DFT results

PBE predicts that cubic silver oxide ([001], [110] shear strain component = +2.4%) (remark: without LO-TO splitting) has a highest optical phonon frequency at Γ of 519 cm-1. When unstrained Ag2O (Pn-3m) is measured, the highest zone-centre phonon is 540 cm⁻¹ (powder, 300 K, far-infrared absorption).